Compound & Space group & experiment & Method & Remark & Volume [Å³/atom] \\
\hline
ScCu & R$\bar{3}$m, no. 166 & ScCu (Pm-3m): volume 17.26 Å³/atom (diffraction) & DFT-PBE & - & 17.4 \\
In$_3$P$_2$Sb & I$\bar{4}$m2, no. 119 & - & MACE-MPA-0 (machine-learned potential) & - & 29.6 \\
TiSnS$_4$ & Imma, no. 74 & - & MACE-MPA-0 (machine-learned potential) & - & 22.2 \\
RuCoNi & P21/m & - & PET-OMat-S (machine-learned potential) & - & 11.8 \\
MgZnSe2 & R3m & - & DFT-PBE & - & 25.2 \\
SrPb$_2$MgNb$_2$O$_9$ & P$\bar{3}$m1, no. 164 & - & DFT-PBE & - & 13.4 \\
CuInSnO$_4$ & Imma, no. 74 & - & DFT (LDA) & - & 12.3 \\
MgCdHgZnTe4 & C2 & - & PBEsol+D3(BJ) & - & 31.0 \\
Mg2CdZnO4 & R3m & - & DFT-PBE & - & 10.7 \\
Sr$_4$Hf$_2$ZrTiO$_{12}$ & P4/m, no. 83 & - & DFT-PBEsol & - & 13.1 \\
HfSSe & C2/m, no. 12 & - & MACE-MPA-0+D3(BJ) (machine-learned potential) & - & 22.7 \\
Zr$_4$CN$_3$ & Pm$\bar{3}$m, no. 221 & - & PET-OMat-S (machine-learned potential) & - & 12.4 \\
ZnHgS$_2$ & P$\bar{4}$m2, no. 115 & - & PBE+D3 & - & 22.4 \\
Cd$_4$Se$_3$S & P$\bar{4}$3m, no. 215 & - & PET-OMat-S (machine-learned potential) & - & 28.9 \\
Ag$_3$NbTe$_3$S & R3m, no. 160 & - & DFT-r2SCAN & - & 31.4 \\
PdPtTe2 & C2/m & - & DFT-PBE & - & 23.7 \\
Zr2WMoAl12 & Pmmm & - & MACE-MPA-0 (machine-learned potential) & - & 15.8 \\
cadmium telluride & - & volume 34.01 Å³/atom (diffraction) & SevenNet-l3i5 (machine-learned potential) & - & 36.4 \\
iridium(III) bromide & C2/m, no. 12 & volume 25.96 Å³/atom (diffraction) & r²SCAN+D3(BJ) & - & 26.4 \\
IrNiCuAl$_3$ & P4mm, no. 99 & - & MACE-MPA-0 (machine-learned potential) & - & 12.9 \\
TcNi3 & Pm-3m & - & DFT-PBEsol & - & 11.3 \\
Ca$_2$ZrHfO$_6$ & Fm$\bar{3}$m, no. 225 & - & optB88-vdW & - & 13.8 \\
Ga2SbP & P-4m2 & - & PET-MAD-S 1.6 (machine-learned potential) & - & 24.3 \\
β-zirconium monosilicide & Cmcm, no. 63 & volume 17.49 Å³/atom (diffraction) & MACE-MPA-0 (machine-learned potential) & - & 17.6 \\
Cd$_3$ZnTe$_4$ & P$\bar{4}$3m, no. 215 & - & Stillinger-Weber (force field) & - & 32.5 \\
Mg$_3$ZnO$_4$ & P$\bar{4}$3m, no. 215 & - & PET-MAD-S 1.6 (machine-learned potential) & - & 11.8 \\
SnSi$_3$ & P1, no. 1 & - & GFN1-xTB (tight binding) & doubtful: it relaxed to a cell whose proportions differ from the given one's by over 8% & 19.5 \\
MgMnMo$_2$N$_4$ & P$\bar{3}$m1, no. 164 & - & DFT-PBEsol & - & 9.4 \\
HfZr$_3$CN$_3$ & Amm2, no. 38 & - & DFT-r2SCAN & - & 12.2 \\
C15 LaPt$_2$ & Fd$\bar{3}$m, no. 227 & volume 19.58 Å³/atom (diffraction) & PET-OMat-S (machine-learned potential) & - & 20.2 \\
orthorhombic SrCuO$_2$ & - & - & PET-MAD-S 1.6 (machine-learned potential) & - & 14.3 \\
TiMn$_2$B$_6$ & R$\bar{3}$m, no. 166 & - & MACE-MPA-0 (machine-learned potential) & - & 7.7 \\